formula  symmetry  system  expt.  method  remark  result
intermetallic CsRb  -  (010)-cut slab, about 13 Å thick (on the ordered crystal's own axes)  -  PW91  -  density of states N(E) averaged over approximately EF ± 0.2 eV 1.046 states/eV per atom
lithium iron phosphide (LiFeP)  P4/nmm  -  -  LDA  -  density of states N(E) averaged over approximately EF ± 0.2 eV 0.509 states/eV per atom
Sn₂S₃Te  P3m1  Te_Sn⁰ (next to 3 S and 3 Te), 24-atom cell, from the pure elements  -  LAK  doubtful: it includes the strain energy of another functional's geometry  E_f 1.18 eV
Sb4Se3Te3  -  sheet  -  r²SCAN  doubtful  CBM depth below vacuum 4.31 eV
Zn3SSeTe  P3m1  -  -  MACE-MPA-0 (machine-learned potential)  -  lowest q = 0 optical phonon frequency ν_opt (minus sign if imaginary) 40.96 cm^-1
cadmium zinc selenide (Cd₃ZnSe₄)  P3m1  Ag_Cd (site 1 of 3), 1 in 12  -  PET-OMat-S (machine-learned potential)  -  substitution energy E_sub 1.30 eV
NbW₃S₇Se  P3m1  Va_S⁰ (site 5 of 7), 36-atom cell  -  GFN1-xTB (tight binding)  -  density of states N(E) averaged over approximately EF ± 0.4 eV 0.285 states/eV per atom
anatase TiO₂  I4₁/amd  -  a = 3.793, c = 9.512 Å (anatase)  GGA-PBE  -  length of lattice vector a 3.803 angstrom; c-axis lattice parameter 9.712 angstrom
magnesium cadmium telluride (MgCdTe₂)  I4̄2d  (110) surface plane, 4.6 Å film  -  LDA  -  CBM depth below vacuum 3.36 eV
WMoGeSi₃(010) surface  Amm2  6.9 Å film  -  GGA-PBEsol  -  surface formation energy 2.32 J/m²
tungsten molybdenum nitride (WMo₃N₄)  P3̄m1  Va_N⁰ (next to 6 Mo), 32-atom cell  -  r²SCAN  -  average outward breathing displacement of the defect's nearest neighbours -0.017 angstrom; largest host-atom relaxation distance 0.073 angstrom
MgIn2Se4  R-3m  sheet, 1 layer  -  r²SCAN  -  reciprocal of the direction-averaged inverse hole effective mass 1.151 m₀
hafnium nickel silicide (HfNi₂Si₂)  I4/mmm  (100) surface plane, 5.6 Å film  -  GGA-PBEsol  -  average nearest-neighbor distance 2.327 angstrom; slab thickness between the outermost nuclei 4.173 angstrom; shortest nearest-neighbor distance 2.179 angstrom
intermetallic NiAl(101̄0) surface  R3̄m  7.1 Å film  bulk NiAl (CsCl structure, Pm-3m): band gap 0 eV (metallic, no gap)  GGA-PBE  -  theoretical band gap Eg 0.00 eV
Ta₂WPtSiGe₃  Pm  -  -  GGA-PBE  -  volume per atom 16.2 Å³ per atom
4H-Ag  P63/mmc  -  volume 18.04 Å³/atom (diffraction)  PET-OMat-S (machine-learned potential)  -  volume per atom 17.8 Å³ per atom
scandium indium nitride (Sc₄InN₅)  C2/m  O_N (next to 6 Sc), 1 in 15  -  LDA  doubtful: it includes the strain energy of another functional's geometry  substitution energy E_sub -2.69 eV
Rb2KTaO8  I-42m  -  -  HSE  -  theoretical widest DOS gap near the Fermi level EF 5.427 eV; theoretical energy separation between the highest filled and lowest empty states 5.427 eV
manganese sulfide (MnS)  R3̄m  N_S, 1 in 14  -  GGA-PBEsol  -  substitution energy E_sub 0.88 eV
Ga₄AlP₂As₃(100) surface  I4̄m2  5.9 Å film  -  GGA-PBE  -  theoretical band gap Eg 0.22 eV
GeSi₃O₈  C2  Sb_Si (site 1 of 2), 1 in 12  -  optB88-vdW  -  M_tot per cell 1 μ_B; largest on-site spin moment 0.337 μ_B
pyrite-type NiAs₂(001) surface  Pa3̄  8.7 Å film  -  GGA-PBE  -  WF 4.81 eV
indium gallium aluminum nitride (In₂Ga₃AlN₆)  P3m1  -  -  GFN1-xTB (tight binding)  -  incompressibility 90 GPa
YSc2N3  C2/m  Cd substituting for Sc (site 1 of 3), 1 in 8  -  PET-OMat-S (machine-learned potential)  -  substitution energy E_sub 5.82 eV
3C-SiC(110) surface  -  20.1 Å film, hydrogen-capped  -  GGA-PBE  -  slab thickness between the outermost non-H nuclei 18.55 angstrom; closest contact distance among atoms other than hydrogen 1.875 angstrom
Ga₂NAs  Pmn2₁  -  -  GGA-PBE  -  formation energy per atom -0.12 eV per atom
Mo₃WGe₄Si₄  I4mm  -  -  r²SCAN+SOC  doubtful: it includes the strain energy of another functional's geometry  E_mix (ref. WGeSi and MoGeSi, both I4mm) -1.107 meV/atom
MnCo3  Pm-3m  -  -  MEAM (force field)  -  Voigt–Reuss–Hill shear modulus 73.22 GPa; E_VRH 194.7 GPa; alloy formation energy referenced to the Fm3̄m phases of manganese and cobalt -76.13 meV/atom; Poisson's ratio (Voigt–Reuss–Hill average) 0.329; speed of sound (longitudinal, polycrystalline) 5.777 km/s; transverse wave speed cT in a polycrystalline solid 2.916 km/s
rock-salt CrN  -  -  volume 8.92 Å³/atom (diffraction)  CHGNet 0.3.0 (machine-learned potential)  not the ground state  volume per atom 9.0 Å³ per atom
Sr₂CN₂Cl₂(010) surface  C2/m  4.2 Å film  -  GGA-PBEsol  -  surface formation energy 0.39 J/m²
tungsten molybdenum silicide (WMoSi₄)  Cmme  (110) surface plane, 3.9 Å film  -  rSCAN  -  WF 5.02 eV
Ga₇AlSbP₂As₅  Pm  -  -  GGA-PBEsol  doubtful: the gap is so narrow that the bands may be inverted  reciprocal of the direction-averaged inverse hole effective mass 0.103 m₀